Within LDA, Ba3ZnSb2O9 (P63/mmc) is found to have a length of lattice vector a of 5.767 Å and a c of 14.301 Å. Experiment gives Ba3ZnSb2O9 (P63/mmc) a = 5.854, c = 14.45 Å (diffraction).